{"compound": "β-tridymite silica", "space_group": "P6_3/mmc", "system": "+0.75% shear strain between [0001] and [1-100]", "method": "non-SCC DFTB (tight binding)", "strain-induced change in total energy [meV atom⁻¹]": 0.135, "shear stress τ [GPa]": 0.356}
{"compound": "LuInGa2O6", "space_group": "P-3m1", "system": "-3% biaxial strain in the (0001) plane, other dimensions held", "method": "PET-OMat-S (machine-learned potential)", "lowest optical phonon frequency at Γ (imaginary shown as negative) [cm⁻¹]": 77.05}
{"compound": "ordered Hf0.25Ti0.75O2", "space_group": "P-4m2", "method": "HSEsol", "calculated band-gap energy [eV]": 3.4}
{"compound": "GaIn2Sb3", "space_group": "Imm2", "system": "+1.2% uniaxial strain along [100]", "method": "PET-OMat-S (machine-learned potential)", "remark": "without LO-TO splitting", "highest phonon wavenumber at q = 0 (without LO–TO splitting) [cm⁻¹]": 191}
{"compound": "Nb2TiN3", "space_group": "Immm", "system": "-2% uniaxial strain along [001]", "method": "DFT (PBE)", "calculated band-gap energy [eV]": 0.0}
{"compound": "CdLi3Na3Br8", "space_group": "C2/m", "system": "+1.5% biaxial strain in the (100) plane, other dimensions held", "method": "PW91", "electron effective mass [m₀]": 0.40}
{"compound": "rutile GeO2", "space_group": "P42/mnm", "method": "HSE06@PBE", "calculated smallest direct gap [eV]": 3.431, "measured": "band gap = 4.6 eV (rutile, single crystal, spectroscopic ellipsometry)"}
{"compound": "NbTa3TiC5", "space_group": "R3m", "method": "DFT (PBE)", "a [Å]": 3.152, "cell parameter along the c axis [Å]": 38.50, "density [g/cc]": 11.18, "mean nearest-neighbour distance [Å]": 2.221, "shortest C–X distance (X in the first shell) [Å]": 2.194, "distance from C to its farthest first-shell neighbor [Å]": 2.247}